Formula & Symmetry & System & experiment & Functional & Remark & Result \\
\hline
tetragonal TiWCo$_{4}$Al$_{2}$ & P4/mmm & superlattice period 1 + 1 & - & EAM (force field) & - & elastic constant C11 201.1 GPa; elastic constant C12 31.71 GPa; elastic constant C13 116.5 GPa; elastic constant C33 194.0 GPa; elastic constant C44 70.38 GPa \\
monoclinic ordered GaAl$_{0.5}$In$_{0.5}$O$_{3}$ & Cm & superlattice period 1 + 1 & - & SevenNet-l3i5 (machine-learned potential) & - & bulk modulus 146 GPa \\
rhombohedral ordered K$_{0.5}$Li$_{0.5}$Ta$_{0.5}$Nb$_{0.5}$O$_{3}$ & R3 & superlattice period 2 + 2 & - & DFT-PBE & doubtful: the result may have an error that comes from the set-up or the analysis & mean electron effective mass 0.94 electron masses \\
orthorhombic ordered In$_{0.5}$Ga$_{0.5}$P$_{0.5}$As$_{0.5}$ & Pmm2 & superlattice period 3 + 3 & - & DFT-PBEsol & - & bulk modulus 68 GPa \\
HfTiSe2S2 & P3m1 & - & - & r2SCAN+D3(BJ) & - & density 5.619 g/cm³; mean distance to the nearest neighbour 2.521 Å; lattice constant a 3.587 Å; lattice constant c 11.89 Å; mean distance from S to its 3 nearest neighbours 2.474 Å \\
GaSe (gallium(II) selenide) & - & atomically thin sheet, two monolayers stacked with a 180° twist, selenium above gallium & - & DFT-r2SCAN & - & ionization potential 5.8 eV \\
MoS$_{2}$ (molybdenum(IV) sulfide) & - & atomically thin sheet, bilayer, 180° twist, S on top of S & - & MS2 & - & computed band gap 1.6 eV \\
Tl2O & - & sheet, two layers, turned 180°, Tl over Tl & - & HSE06@PBE & - & computed smallest direct gap 1.111 eV \\
orthorhombic ordered Sn$_{0.5}$Ge$_{0.5}$Se$_{0.5}$Te$_{0.5}$ & Pmc2$_{1}$ & - & - & DFT (LDA) & doubtful: it includes the strain energy of another functional's geometry & formation energy -0.2 eV per atom \\
Bi$_{2}$SeTe$_{2}$ & - & atomically thin sheet, two monolayers stacked with a 180° twist, tellurium above selenium & - & DFT (LDA) & - & binding energy of the two layers 0.106 J/m² \\
monoclinic ScGaAlBP$_{4}$ & Pm & superlattice period 1 + 1 & - & PET-OMAD-S (machine-learned potential) & - & volume 18 Å³ per atom \\
monoclinic TaNbPSbS$_{2}$ & Cm & superlattice period 1 + 1 & - & MS2 & doubtful: it includes the strain energy of another functional's geometry & formation energy -0.6 eV per atom \\
cubic ordered Y$_{3}$Al$_{0.5}$Ga$_{0.5}$C & Fm-3m & superlattice period 1 + 1 & - & optB88-vdW & - & formation energy -0.6 eV per atom \\
trigonal ordered Hf$_{0.5}$Zr$_{0.5}$SnS$_{3}$Se & P3m1 & superlattice period 1 + 1 & - & rev-vdW-DF2 & doubtful: it includes the strain energy of another functional's geometry & formation energy -1.0 eV per atom \\
NbPbSi2C2Sn2 & Pm & 1 + 1 superlattice & - & SCAN & - & density of states within about 0.4 eV of the Fermi level 0.265 states/eV per atom \\
cubic Li$_{2}$Zn$_{3}$Te$_{4}$ & P-43m & - & - & DFT-PBE & - & mean electron effective mass 0.12 electron masses \\
tetragonal NiVPt & P4/nmm & superlattice period 1 + 1 & - & DFT-PBEsol & - & density of states within about 0.4 eV of the Fermi level 1.131 states/eV per atom; spin polarisation near the Fermi level 25.48 %; largest spin moment on one atom 0.438 μB \\
Al2SbAs & P-4m2 & 1 + 1 superlattice & - & DFT-PBE & - & bulk modulus 57 GPa \\
rhombohedral WCs$_{2}$Br$_{3}$Cl$_{3}$ & R$\bar{3}$m, rhombohedral & periodic 2/2 multilayer & - & MACE-MPA-0 (machine-learned potential) & - & bulk modulus 6 GPa \\
WO$_{2}$ (tungsten dioxide) & - & atomically thin sheet & - & DFT-r2SCAN & - & ionization potential 6.7 eV \\
trigonal HfSeS & P-3m1 & superlattice period 2 + 2 & HfSeS (CdI2 type, P-3m1): a = 3.682 Å & PBE+D3(BJ) & - & density 7.009 g/cm³; mean distance to the nearest neighbour 2.605 Å; lattice constant a 3.661 Å; lattice constant c 11.82 Å; mean distance from Se to its 3 nearest neighbours 2.657 Å; mean distance from S to its 3 nearest neighbours 2.553 Å \\
tetragonal GeO$_{2}$ (germanium oxide) & I4$_{1}$/amd & - & GeO2 (rutile, P42/mnm): band gap = 4.68 eV (10 K, optical absorption) & GW (G₀W₀@PBEsol) & - & computed band gap 4.6 eV \\
CoPtNi2Cu2 & P3m1 & 2 + 2 superlattice & - & DFT-PBEsol & - & density of states within about 0.4 eV of the Fermi level 1.076 states/eV per atom; spin polarisation near the Fermi level -54.25 %; largest spin moment on one atom 1.666 μB \\
Sb2Se3 & - & sheet & - & PBE0@PBE & - & ionization potential 6.0 eV \\
LuTlPI & - & atomically thin sheet, two monolayers stacked with a 180° twist, thallium above lutetium & - & DFT-r2SCAN & doubtful & electron affinity 3.8 eV \\
monoclinic Ag$_{2}$Cu$_{2}$NiPdSn$_{2}$ & Pm & superlattice period 2 + 2 & - & DFT-PBEsol & - & mean distance from Ni to its 12 nearest neighbours 2.767 Å; mean distance from Pd to its 12 nearest neighbours 2.818 Å \\
Bi2Se3 & - & sheet & - & SevenNet-l3i5+D3(BJ) (machine-learned potential) & - & formation energy -0.3 eV per atom \\
Co2NiCu & P2/m & - & - & DFT-PBEsol & - & mean distance from Ni to its 12 nearest neighbours 2.466 Å \\
BeSiCS & - & atomically thin sheet, bilayer, 180° twist, S on top of S & - & PBEsol+D3(BJ) & doubtful & work function 4.6 eV \\
rhombohedral ordered AgTa$_{0.5}$Nb$_{0.5}$O$_{3}$ & R32 & superlattice period 2 + 2 & - & DFT-r2SCAN & - & volume 12 Å³ per atom \\
InSbSe$_{2}$Te & - & atomically thin sheet & - & PBE+D4+SOC & doubtful & ionization potential 5.6 eV \\
Cd$_{2}$AsI & - & atomically thin sheet, bilayer, 180° twist, I above a hollow site & - & revPBE+D3(BJ)+SOC & doubtful & ionization potential 4.0 eV \\